Calculated properties

MACE-MPA-0 (machine-learned potential) run on FeCu2Br4 in I-42m finished: V/N = 26.8 Å³/atom
revTPSS run on TlSbF4 in C2, (001) biaxial strain, ε∥ = +2%, ε⊥ = 0 finished: computed smallest direct gap = 4.427 eV
DFT (r2SCAN) run on Sb2GeO5 in Cmc21 (remark: doubtful) finished: hole effective mass (harmonic mean over directions) = 1.859 m₀
DFT (r2SCAN) run on PbBa2Ge in C2 finished: V/N = 37.6 Å³/atom
DFT (r2SCAN) run on IrBaAgH6 in F-43m, at the lattice parameters of NaBaIrH6 finished: lowest zone-centre optic mode frequency (negative when imaginary) = -41.06 cm⁻¹, average high-frequency dielectric constant = 4.399, static refractive index n(0) averaged over directions = 2.098, signed birefringence (nε − nω) = 0.000
hybrid DFT (HSE06) run on L12 Pt3In in Pm-3m, +1.6% biaxial strain in the (111) plane, other dimensions held finished: computed energy band gap = 0.00 eV [experimental value: unstrained Pt3In (Cu3Au type, Pm-3m): band gap = 0 eV (a metal, no gap)]
PET-MAD-S 1.6+D3(BJ) (machine-learned potential) run on Ga2CuAsS2 in I-4m2 finished: elastic stiffness constant C44 = 48.00 GPa, νH = 0.293, vL (polycrystal) = 5.053 km/s, isotropic aggregate VS = 2.734 km/s, elastic Debye temperature θD = 336.0 K
hybrid DFT (HSE06) run on CuAuBa2As2 in Amm2 finished: density of states within about 0.4 eV of the Fermi energy = 0.053 states/eV per atom
PBE0-1/3+SOC run on SnCu2STeSe in P21 finished: computed smallest direct gap = 1.795 eV
PET-MAD-S 1.6+D3(BJ) (machine-learned potential) run on Ca3WO6 in C2/m, -3% uniaxial strain along [100] finished: V/N = 12.7 Å³/atom [experimental value: unstrained Ca3WO6 (P21/c): volume = 12.91 Å³/atom (diffraction)]
DFT (r2SCAN) run on NiMnTaTi in F-43m, (001) plane strained biaxially by -1% finished: theoretical density = 10.47 g/cc, average nearest-neighbour interatomic distance = 2.603 angstrom, shortest bond length from Ti to its first coordination sphere = 2.603 angstrom, d_max from Ti to its first coordination shell = 2.603 angstrom, out-of-plane strain normal to (001) = 1.240 %
HSE06+D3(BJ) run on BiSbS2Te in P2/m finished: average electron effective mass = 0.18 m₀